Computed values

* Ge3SeTe2 [P3m1]: vdW-DF-C09 atomic volume 25.9 Å3/atom
* GeSe2 [I-42d, No. 122]: DFT (r2SCAN) atomic volume 28.2 Å3/atom
* Co6SiSb [P4/mmm, No. 123]: MACE-MPA-0 (machine-learned potential) atomic volume 11.7 Å3/atom
* BaZnO2 [P3121, No. 152], -0.8% (10-10) biaxial strain: rigid-ion Morse (force field) atomic volume 16.9 Å3/atom [experimental value: unstrained BaZnO2 (P3121): volume = 16.84 Å³/atom (diffraction)]
* Ni2Cu2Al3 [I4mm, No. 107], +1.2% (001) biaxial strain: DFT (r2SCAN) atomic volume 12.1 Å3/atom
* C10H10O2S2 [C2/c, No. 15], +0.75% (010) biaxial strain: rVV10 atomic volume 10.3 Å3/atom [experimental value: unstrained C10H10O2S2 (C2/c): volume = 10.54 Å³/atom (153 K, diffraction)]
* Nb2Mo3Se10 [Cm, No. 8], -1.2% (001) biaxial strain: rVV10 atomic volume 21.4 Å3/atom
* EuPtAl2 [R3m, No. 160]: HSE12s atomic volume 23.3 Å3/atom
* Ti6O [P-31c, No. 163], -2% (0001) biaxial strain: GFN1-xTB (tight binding) atomic volume 15.5 Å3/atom [experimental value: unstrained Ti6O (P-31c): volume = 15.49 Å³/atom (diffraction)]
* FeMnNi3 [Cmcm, No. 63], at 2.5 GPa: DFT-PBEsol (remark: doubtful: it relaxed to a cell whose proportions differ from the given one's by over 8%) atomic volume 10.5 Å3/atom
* Mg2MnPN4 [Fmm2, No. 42]: HISS atomic volume 11.0 Å3/atom
* 87R-SiC [R3m]: MACE-MPA-0 (machine-learned potential) atomic volume 10.6 Å3/atom [experimental value: volume = 10.36 Å³/atom (diffraction)]
* Ga6AlN2As5 [Cm, No. 8], -1.2% uniaxial strain parallel to [010]: PET-OMAD-S (machine-learned potential) atomic volume 18.7 Å3/atom
* B2 TiAl [Pm-3m, No. 221]: r2SCAN-L atomic volume 15.8 Å3/atom
* CrSi [P213, No. 198], -4.5% uniaxial strain parallel to [110]: DFT-PBEsol atomic volume 11.5 Å3/atom [experimental value: unstrained CrSi (P213): volume = 12.33 Å³/atom (diffraction)]
* Hf6CrSn2 [P-62m, No. 189]: DFT (LDA) atomic volume 19.8 Å3/atom
* Sc3Co4Si4 [Immm, No. 71]: PET-OMat-S (machine-learned potential) atomic volume 14.1 Å3/atom
* Pt2Ni3Pb4 [P3m1], -2.25% biaxial strain in the (0001) plane: SevenNet-0 (machine-learned potential) atomic volume 19.4 Å3/atom
* rock-salt ZrN: BEEF-vdW atomic volume 12.2 Å3/atom [experimental value: volume = 11.99 Å³/atom (diffraction)]
* Cu2Fe2TeO6 [C2/m, No. 12]: DFT-PBEsol atomic volume 11.5 Å3/atom
* Fe5CoPt4 [Cmmm, No. 65]: SevenNet-l3i5 (machine-learned potential) atomic volume 13.4 Å3/atom
* Ba3SrZn3H14 [P31m, No. 157]: DFT (r2SCAN) atomic volume 13.6 Å3/atom
* Pb3ZrTi2O9 [P4/mmm, No. 123], at 3 GPa: DFT (r2SCAN) atomic volume 12.8 Å3/atom
* ZnSnSb2 [I-42d, No. 122]: hybrid DFT (HSE06) atomic volume 31.7 Å3/atom
* MnTeS2 [R-3m]: DFT-PBEsol atomic volume 19.0 Å3/atom
* C14H10N4O4 [P-1, No. 2], -2.4% uniaxial strain parallel to [100]: PET-MAD-S 1.6+D3(BJ) (machine-learned potential) atomic volume 10.2 Å3/atom [experimental value: unstrained C14H10N4O4 (P-1): volume = 10.53 Å³/atom (298 K, diffraction)]
* C2F6Hg2O6S2 [P-1, No. 2]: SevenNet-0+D3(BJ) (machine-learned potential) atomic volume 15.2 Å3/atom [experimental value: volume = 15.53 Å³/atom (diffraction)]
* cubic Laves phase YCo2 [Fd-3m], +1.6% biaxial strain in the (111) plane: MACE-MPA-0 (machine-learned potential) atomic volume 15.6 Å3/atom [experimental value: unstrained YCo2 (Fd-3m): volume = 15.65 Å³/atom (diffraction)]
* ordered Zr0.5Hf0.5S1.75Se0.25 [Cm, No. 8]: DFT (r2SCAN) atomic volume 23.8 Å3/atom
* KTlI2 [R-3m, No. 166], at 6 GPa: hybrid DFT (HSE06) atomic volume 35.1 Å3/atom
* Cu5Al4 [I4/mmm, No. 139]: DFT-PBEsol atomic volume 12.9 Å3/atom
* Li7Pt2 [P-31m, No. 162]: hybrid DFT (HSE06) atomic volume 15.5 Å3/atom